Compound & Symmetry & System & measured & Method & Remark & Electron affinity [eV] \\
\hline
(110) YScN2 surface & P4/mmm, tetragonal & 9.4 Å film & - & PBEsol & - & 3.17 \\
LiSbSe2 & - & isolated sheet & - & PBE0@PBE & - & 4.17 \\
(001) t-LaNbO4 surface & - & 11.5 Å film & - & PBE0@PBE & - & 1.77 \\
(100) AlB2N3 surface & Imm2, orthorhombic & 4.1 Å film & - & HSEsol & - & 3.96 \\
(010) HfSnO4 surface & Cmmm, orthorhombic & 13.6 Å film & - & HSE06@PBE & - & 5.07 \\
MgO & Fm-3m & (110) surface, 17.9 Å film & MgO (Fm-3m): electron affinity = 1.2 eV & r²SCAN+rVV10 & - & 2.23 \\
(110) chalcopyrite CuTlSe2 surface & - & 6.2 Å film & - & revPBE & - & 4.55 \\
LiI & - & (001) film, about 15 Å thick, with Ag for the outermost Li & - & HSE06@PBE & - & 3.77 \\
(11-20) ordered In0.5Ga0.5Sb surface & P3m1, trigonal & 4.5 Å film & - & PBEsol+D3 & - & 3.78 \\
(001) orthorhombic CaTiO3 surface & Pnma, orthorhombic & 8.0 Å film & - & PBEsol & - & 3.85 \\
(11-20) SrZn2Sb2 surface & P-3m1, trigonal & 6.8 Å film & - & PBEsol & - & 3.30 \\
(010) orthorhombic PdS2 surface & Pbca, orthorhombic & 5.6 Å film & - & PBEsol & - & 4.87 \\
(11-20) BaCa2S3 surface & P-3m1, trigonal & 6.2 Å film & - & HSE06@PBE & - & 1.98 \\
In3AlGa2S6 & - & isolated sheet & - & PBEsol & doubtful & 4.47 \\
(100) IrSbTe surface & Pca2_1, orthorhombic & 12.8 Å film & - & PBE & - & 4.57 \\
zinc-blende InP & F-43m & (110) surface, 14.5 Å film & electron affinity = 4.4 eV ((110) face, derived from the photoelectric threshold) & WC & - & 4.18 \\
(100) rutile-type SiO2 surface & - & 12.7 Å film & SiO2 (amorphous): electron affinity = 0.9 eV (298 K) & r²SCAN+D3(BJ) & - & 3.69 \\
(100) TiO2-II surface & - & 4.5 Å film & TiO2 (rutile, P42/mnm): electron affinity = 4 eV (single crystal, vacuum-reduced n-type, derived using Au work function 4.9 eV, Au Schottky barrier height) & PBE & - & 4.85 \\
(11-20) Si2CGe surface & R3m, rhombohedral & 3.5 Å film & - & PBEsol & - & 4.22 \\
ZnBi2Se4 & R-3m, rhombohedral & isolated sheet, 2 layers & - & PBE+D3(BJ) & - & 4.73 \\
(100) BiSi2NbO8 surface & I-4m2, tetragonal & 3.4 Å film & - & PBE & - & 5.52 \\
PbSnSe2 & R-3m & (11-20) surface, 17.3 Å film & - & HSE06 & - & 3.68 \\
(100) ordered Zr0.5Ti0.5O2 surface & I-4m2, tetragonal & 3.9 Å film & - & HSE06 & - & 3.09 \\
(11-20) InAl4P3As2 surface & R3m, rhombohedral & 6.0 Å film & - & PBE & - & 4.93 \\
CrSBr & - & isolated sheet & - & PBEsol & - & 5.47 \\
(001) BeO surface & P4_2/mnm, tetragonal & 9.4 Å film & BeO (P63mc): electron affinity = 1.5 eV & HSEsol & - & 1.28 \\
HfO2 & - & (100)-oriented slab, about 8 Å thick & - & PBEsol & - & 3.16 \\
ilmenite CdSnO3 & R-3 & (11-20) surface, 5.5 Å film & - & AM05 & - & 5.17 \\
PbSe & Cmcm, orthorhombic & isolated sheet, 4 layers & PbSe (Fm-3m): electron affinity = 4.2 eV & rev-vdW-DF2 & - & 3.74 \\
tetragonal LaOBiS2 & - & isolated sheet, 1 layer & - & vdW-DF & - & 4.23 \\
(100) Al3As2Sb surface & Imm2, orthorhombic & 10.3 Å film & - & HSE06 & - & 4.35 \\
(11-20) Al2AsBi surface & P3m1, trigonal & 10.7 Å film & - & B3LYP & - & 3.28 \\